Computed values

As measured, CsI (Pm-3m) has a formation enthalpy of -346.4 kJ/mol, or -1.795 eV/atom (cubic, 298 K). We ran BEEF-vdW on CsCl-type CsI and found that its ΔEf is -1.6 eV/atom.
Measurements on NaS2Yb (R-3m) find a saturation moment per atom of 0.4 μB (in a saturating field, in the basal plane, high-field magnetization). When NaS2Yb in R-3m, #166 is calculated with HSE06 hybrid DFT (remark: in its own antiferromagnetic order), the magnetic moment per atom is 0.0 μB/atom.